Calculated properties

| Crystal | Symmetry | Method | Remark | Volume [Å³/atom] | measured |
|---|---|---|---|---|---|
| inverse spinel MgFe2O4 | Imma, No. 74 | r²SCAN0 | - | 10.3 | MgFe2O4 (P4122): volume = 9.98 Å³/atom (diffraction) |
| vacancy-ordered double perovskite Rb2SnBr6 | Fm-3m | vdW-DF-cx | - | 33.5 | - |
| B2 RhGa | Pm-3m, No. 221 | r²SCAN | - | 13.5 | volume = 13.55 Å³/atom (diffraction) |
| Tl3AsSe3 | R3m, No. 160 | BEEF-vdW | - | 32.8 | volume = 28.50 Å³/atom (diffraction) |
| CoB | Pnma, No. 62 | rev-vdW-DF2 | - | 7.7 | volume = 7.86 Å³/atom (diffraction) |
| rock-salt EuS | Fm-3m, No. 225 | vdW-DF-cx | - | 23.8 | volume = 26.58 Å³/atom (diffraction) |
| olivine-type Tm2ZnS4 | - | vdW-DF3-opt2 | - | 22.8 | volume = 23.21 Å³/atom (diffraction) |
| perovskite KZnF3 | - | LDA | - | 12.5 | volume = 13.29 Å³/atom (diffraction) |
| ZnTe | F-43m, No. 216 | OFR2 | - | 27.8 | volume = 28.22 Å³/atom (diffraction) |
| face-centered cubic Ir | - | r²SCAN | - | 14.2 | volume = 14.15 Å³/atom (diffraction) |
| L12 FePd3 | - | r²SCAN+D3 | - | 14.2 | - |
| ilmenite-type NiTiO3 | - | HSE06+D3 | D3 may have made this false | 9.8 | volume = 10.11 Å³/atom (diffraction) |
| monoclinic KClO3 | - | MS2 | - | 17.5 | volume = 17.05 Å³/atom (diffraction) |
| Sr(OH)2 | Pnma, No. 62 | vdW-DF-cx | - | 11.4 | - |
| alpha-AlH3 | - | OFR2 | - | 8.2 | AlH3 (Pnnm): volume = 9.52 Å³/atom (293 K, diffraction) |
| cubic LiI | - | HSE06 | - | 27.0 | volume = 27.00 Å³/atom (diffraction) |
| OsO4 | C2/c, No. 15 | optB86b-vdW | - | 15.9 | OsO4 (C2): volume = 16.43 Å³/atom (diffraction) |
| KCu4AsS4 | P2_1, No. 4 | SCAN | - | 19.2 | volume = 19.65 Å³/atom (293 K, diffraction) |
| CaGa2O4 | Pna2_1, No. 33 | r²SCAN+D3 | - | 12.8 | volume = 12.69 Å³/atom (diffraction) |
| Ti2SnC MAX phase | - | optB86b-vdW | - | 14.8 | - |
| TiRh | P4/mmm | revPBE | - | 15.2 | volume = 14.60 Å³/atom (diffraction) |
| monoclinic perovskite BiMnO3 | C2/c, No. 15 | PBE+U | - | 13.1 | - |
| iron pyrite (FeS2) | - | vdW-DF2 | - | 14.8 | volume = 13.25 Å³/atom (295 K, diffraction) |
| CeN | Fm-3m | B3LYP | - | 18.1 | volume = 15.73 Å³/atom (diffraction) |